DFT results

BP [P63/mmc], 2D form, 1-layer slab
functional: LDA
theoretical minimum direct band gap: 0.832 eV
experimental value: BP (F-43m): smallest direct gap 4.25 eV (film, photo- and electroreflectance)

MgCd2SeTe2 [Cm], (010) surface, 4.5 Å film
functional: GGA-PBE
theoretical minimum direct band gap: 2.283 eV

TiS2 [P-3m1], 2D form, 3 ML
functional: PBE+D3(BJ)
workfunction: 5.83 eV

KCl, (110) film, about 9 Å thick, with Cs for the outermost K
functional: GGA-PBEsol
theoretical bandgap: 3.99 eV